When the Pt₃Ni(100) surface [I4/mmm] (thickness t = 7.7 Å) is calculated with PBEsol+DMFT, the largest lasting moment of a d shell in the paramagnet is 0.591 μB, the largest instantaneous moment of a d shell is 1.062 μB and the mass enhancement of the quasiparticles is 1.568.

We ran r2SCAN+rVV10 on the chromium tetraboride(001) surface [Pnnm] (thickness t = 5.7 Å) and found that its density of states within about 0.2 eV of the Fermi level is 0.472 states/eV per atom.

When Pb₄SnS₄Se [Cm] is calculated with PBEsol, the lowest optical phonon at the zone centre (negative if imaginary) is 39.00 cm⁻¹.

We ran vdW-DF3-opt2 on a (100)-oriented film of HfPd₂Cu (approximately 8 Å in thickness, {110}-oriented in the parent tetragonal frame, gold in place of the outermost copper) and found that its work function is 4.69 eV.

We ran SevenNet-0 (machine-learned potential) on Pb₂Cd₂SnSe₅ [R3̄m] and found that its energy of formation is -0.52 eV per atom.

We ran SevenNet-0 (machine-learned potential) on BaMnIrAs₂ [I4̄m2] (remark: not the ground state; without LO-TO splitting) and found that its top optical phonon is 207 cm⁻¹.

We ran r2SCAN on Cs₄SrSn₃Se₉ [R3] and found that its lattice constant a is 14.76 Å and its lattice constant c is 9.815 Å. Experimentally, Cs4SrSn3Se9 (R3) has a = 14.528, c = 9.685 Å (293 K, diffraction).

When V₂CoAl [I4/mmm] is calculated with EV93, the density of states within about 0.4 eV of the Fermi level is 0.859 states/eV per atom, the spin polarisation near the Fermi level is 2.44 % and the largest spin moment on one atom is 0.481 μB.

We ran MS1 on La₅Tl₃ [I4/mcm] (remark: doubtful: it includes the strain energy of another functional's geometry) and found that its energy of formation is -0.49 eV per atom.

We ran PBEsol on Nb₃ZnIn₂ [P4/mmm] and found that its density of states within about 0.4 eV of the Fermi level is 0.494 states/eV per atom.

We ran MVS on Zr incorporated on the Al sublattice in chalcopyrite silver aluminum telluride (1 in every 10 substituted) and found that its net spin moment of the cell is 1.007 μB and its largest spin moment on one atom is 0.651 μB.

When GeSiO₄ [P2₁/c] is calculated with r2SCAN, the mean electron mass is 0.38 electron masses.

When Ge substituting for Ga (site 1 of 2) in Sc3GaO6 [R-3] (1 in 4) is calculated with r2SCAN+rVV10 (remark: doubtful), the net spin moment of the cell is 0.451 μB and the largest spin moment on one atom is 0.024 μB.

We ran HSE06 on the K₄ZnSb₂(112̄0) surface [R3̄m] (thickness t = 5.9 Å) and found that its mean distance to the nearest neighbour is 2.977 Å, its distance between the film's outermost nuclei is 3.479 Å and its shortest distance between two atoms is 2.481 Å.

We ran HSE06 on B incorporated on the C sublattice (site 8 of 8) in HfNbV₂C₄ [R3m] (x_B = 4.17%) and found that its density of states within about 0.4 eV of the Fermi level is 0.278 states/eV per atom.

We ran r2SCAN+SOC on In incorporated on the Ge sublattice (5-fold site) in CaPdPtGe₂ [Cmme] (1 in every 12 substituted) and found that its density of states within about 0.4 eV of the Fermi level is 0.435 states/eV per atom.